| crystal | space group | case | experiment | functional | remark | result |
|---|---|---|---|---|---|---|
| GeN4SiSn | Pm, no. 6 | substitutional antimony on the tin site (site 1 of 2), site fraction 1/4 | - | PBEsol | - | a-axis lattice constant 8.008 Å; lattice parameter b 3.115 Å; c-axis length 7.980 Å; average of the 4 shortest interatomic distances from the doping site 2.030 Å; lattice volume change on a per-atom basis 0.274 % |
| CdSnS3 | R3m | - | - | PBE+D3(BJ) | - | a-axis lattice constant 3.849 Å; c-axis length 25.32 Å; theoretical density 5.020 g/cm^3; nearest-neighbor distance averaged over all atoms 2.571 Å; mean interlayer spacing ⟨d⟩ 8.438 Å |
| WMoO6 | P4mm | H substituting for O (next to 1 Mo), 1 in 24 | - | PBEsol | - | a-axis lattice constant 5.307 Å; c-axis length 3.919 Å; average distance from the dopant site to its nearest neighbor 1.738 Å; lattice volume change on a per-atom basis -1.000 % |
| LuNbSe6 | Pm, no. 6 | - | - | PBE+D3(BJ) | - | a-axis lattice constant 5.285 Å; lattice parameter b 3.571 Å; c-axis length 9.476 Å; theoretical density 6.924 g/cm^3; nearest-neighbor distance averaged over all atoms 2.597 Å; lattice parameter β (conventional cell) 95.81 deg |
| Cr2CuS4 | I41/amd, no. 141 | - | - | PBE | - | a-axis lattice constant 6.965 Å; c-axis length 9.843 Å |
| brookite (O2Ti) | - | - | a = 5.145, b = 9.184, c = 5.447 Å (diffraction, on the paper's own axes) | PBE | - | a-axis lattice constant 5.171 Å; lattice parameter b 9.258 Å; c-axis length 5.503 Å |
| Ga5As3Sb2 | Cm | Sn substituting for As (site 1 of 3), 1 in 9 | - | PBEsol | - | a-axis lattice constant 7.233 Å; lattice parameter b 4.179 Å; c-axis length 17.12 Å; average of the 4 shortest interatomic distances from the doping site 2.598 Å; lattice volume change on a per-atom basis 1.252 % |
| CNZr2 | R-3m, no. 166 | - | - | PBEsol | - | a-axis lattice constant 3.262 Å; c-axis length 15.99 Å; theoretical density 7.047 g/cm^3; nearest-neighbor distance averaged over all atoms 2.304 Å; minimum distance between any two atoms 2.301 Å |
| CrB4 | Immm | - | a = 2.872, b = 4.748, c = 5.486 Å (293 K, diffraction, on the paper's own axes); CrB4 (orthorhombic, Pnnm): density 4.25 g/cm³ | PBEsol | - | a-axis lattice constant 2.829 Å; lattice parameter b 4.709 Å; c-axis length 5.464 Å; theoretical density 4.344 g/cm^3; nearest-neighbor distance averaged over all atoms 1.796 Å; minimum distance between any two atoms 1.723 Å |
| In3GaTe2Se2 | P3m1 | As substituting for Te (next to 3 Ga), 1 in 8 | - | PBE+D3(BJ) | - | a-axis lattice constant 4.109 Å; c-axis length 16.34 Å; average of the 3 shortest interatomic distances from the doping site 2.479 Å; lattice volume change on a per-atom basis -2.154 % |
| alpha-Li3N | - | substitutional selenium on the nitrogen site, +1% (0001) epitaxial strain, dopant fraction 1/8 | - | PBE | - | a-axis lattice constant 3.671 Å; c-axis length 4.041 Å; average of the 8 shortest interatomic distances from the doping site 2.358 Å; lattice volume change on a per-atom basis 4.656 % |
| B4GaN3P2 | R3m, no. 160 | substitutional zinc on the gallium site, site fraction 1/4 | - | PBEsol | - | a-axis lattice constant 2.946 Å; c-axis length 36.97 Å; average of the 3 shortest interatomic distances from the doping site 1.926 Å; lattice volume change on a per-atom basis -0.335 % |
| monoclinic HNaO | - | - | HNaO (Cmcm): density 2.03 g/cm³ | r2SCAN | - | a-axis lattice constant 3.379 Å; lattice parameter b 3.364 Å; c-axis length 5.672 Å; theoretical density 2.148 g/cm^3; nearest-neighbor distance averaged over all atoms 1.403 Å; lattice parameter β (conventional cell) 106.4 deg |
| CoTe | P63/mmc, no. 194 | substitutional iron on the cobalt site, Fe doping level: 25% | - | PBEsol | doubtful | a-axis lattice constant 3.836 Å; c-axis length 5.228 Å; average of the 8 shortest interatomic distances from the doping site 2.575 Å; lattice volume change on a per-atom basis -0.315 % |
| AlInO3 | R3c, no. 161 | - | - | PBE | - | a-axis lattice constant 5.197 Å; c-axis length 13.52 Å; theoretical density 5.981 g/cm^3; nearest-neighbor distance averaged over all atoms 1.950 Å; average distance from Al to its 6 nearest neighbors 1.960 Å |
| ordered Sn0.5Ge0.5Se2 | P-3m1, no. 164 | substitutional bismuth on the tin site, site fraction 1/4 | - | PBE+D3(BJ) | - | a-axis lattice constant 3.765 Å; average of the 6 shortest interatomic distances from the doping site 2.821 Å |
| C3Hf4N | R-3m, no. 166 | substitutional phosphorus on the carbon site (site 2 of 2), site fraction 1/12 | - | PBEsol | - | a-axis lattice constant 3.269 Å; c-axis length 31.95 Å; average of the 6 shortest interatomic distances from the doping site 2.423 Å; lattice volume change on a per-atom basis 2.499 % |
| SbSe4V | P-6m2, no. 187 | +2% biaxial strain in the (0001) plane, indexed on the ordered cell | - | rev-vdW-DF2 | - | a-axis lattice constant 3.538 Å; c-axis length 12.97 Å |
| AlGa2P3 | Imm2, no. 44 | - | - | PBE | - | a-axis lattice constant 3.896 Å; lattice parameter b 11.68 Å; c-axis length 5.505 Å; theoretical density 3.437 g/cm^3; nearest-neighbor distance averaged over all atoms 2.382 Å; minimum distance between any two atoms 2.381 Å |
| MnP-type PdSi | - | - | a = 5.617, b = 3.391, c = 6.153 Å (diffraction, on the paper's own axes), density 7.69 g/cm³ | PBE | - | a-axis lattice constant 5.615 Å; lattice parameter b 3.473 Å; c-axis length 6.173 Å; theoretical density 7.420 g/cm^3; nearest-neighbor distance averaged over all atoms 2.456 Å; minimum distance between any two atoms 2.456 Å |
| CSiTi2 | P21/m, no. 11 | - | - | PBE | - | a-axis lattice constant 4.706 Å; lattice parameter b 3.074 Å; c-axis length 7.258 Å; theoretical density 4.338 g/cm^3; nearest-neighbor distance averaged over all atoms 2.171 Å; lattice parameter β (conventional cell) 97.89 deg |
| ScLaPd2Sb4 | P4mm | - | - | PBE | - | a-axis lattice constant 4.464 Å; c-axis length 9.603 Å; theoretical density 7.670 g/cm^3; nearest-neighbor distance averaged over all atoms 2.944 Å; average distance from Sc to its 12 nearest neighbors 3.170 Å |
| lithium niobate-type FeO3Ti | - | substitutional germanium on the iron site, site fraction 1/8 | - | PBE | - | a-axis lattice constant 5.164 Å; c-axis length 13.79 Å; average of the 6 shortest interatomic distances from the doping site 2.224 Å; lattice volume change on a per-atom basis 1.870 % |
| NiPdZn2 | Pmmm, no. 47 | - | - | PBE | - | a-axis lattice constant 2.829 Å; lattice parameter b 3.324 Å; c-axis length 5.650 Å; theoretical density 9.248 g/cm^3; nearest-neighbor distance averaged over all atoms 2.576 Å; minimum distance between any two atoms 2.552 Å |
| Ta4CN | P-3m1 | O substituting for C, 1 in 4 | - | PBEsol | - | a-axis lattice constant 3.091 Å; c-axis length 9.704 Å; average of the 6 shortest interatomic distances from the doping site 2.212 Å; lattice volume change on a per-atom basis -0.224 % |
| gamma-InSe | - | - | a = 4.005, c = 24.96 Å (rhombohedral, X-ray diffraction), density 5.59 g/cm³ (rhombohedral) | PBE+D3(BJ) | - | a-axis lattice constant 4.038 Å; c-axis length 24.91 Å; theoretical density 5.488 g/cm^3; nearest-neighbor distance averaged over all atoms 2.662 Å; mean interlayer spacing ⟨d⟩ 8.305 Å |
| Al2NP | P3m1 | under -2% of biaxial strain in the (0001) plane (on the ordered crystal's own axes) | - | PBEsol | - | a-axis lattice constant 3.390 Å; c-axis length 5.840 Å |
| wurtzite CdTe | P63mc | - | a = 4.57, c = 7.47 Å (hexagonal), density 5.9 g/cm³ (wurtzite, 300 K) | PBE | - | a-axis lattice constant 4.658 Å; c-axis length 7.640 Å; theoretical density 5.552 g/cm^3; nearest-neighbor distance averaged over all atoms 2.855 Å; minimum distance between any two atoms 2.855 Å |
| BiCuOSe | P4/nmm, no. 129 | substitutional phosphorus on the oxygen site, site fraction 1/8 | - | LDA | - | a-axis lattice constant 3.948 Å; c-axis length 8.862 Å; average of the 4 shortest interatomic distances from the doping site 2.552 Å; lattice volume change on a per-atom basis 4.863 % |
| InGaZnO4 | R3m | Pb substituting for Ga, 1 in 4 | - | PBEsol | - | a-axis lattice constant 3.377 Å; c-axis length 26.12 Å; average of the 5 shortest interatomic distances from the doping site 2.167 Å; lattice volume change on a per-atom basis 4.899 % |
| HgKSb | P63/mmc, no. 194 | substitutional selenium on the antimony site, Se doping level: 12.5% | - | PBEsol | - | a-axis lattice constant 4.812 Å; average of the 3 shortest interatomic distances from the doping site 2.794 Å; lattice volume change on a per-atom basis -1.453 % |
| AlGaNP | P3m1, no. 156 | - | - | PBEsol | - | a-axis lattice constant 3.459 Å; c-axis length 5.801 Å; theoretical density 3.914 g/cm^3; nearest-neighbor distance averaged over all atoms 2.058 Å; minimum distance between any two atoms 1.975 Å |